Simulation summary

When Ni2HfSi2 (I4/mmm) (under 15 GPa) is calculated with PET-MAD-S 1.6 (machine-learned potential), the volume is 12.4 Å³ per atom.
When rhombohedral BaTiO3 (R3m) (at 8 GPa) is calculated with LDA, the volume is 11.8 Å³ per atom. In the lab, BaTiO3 (R3m) at ambient pressure shows a volume of 12.83 Å³/atom (diffraction).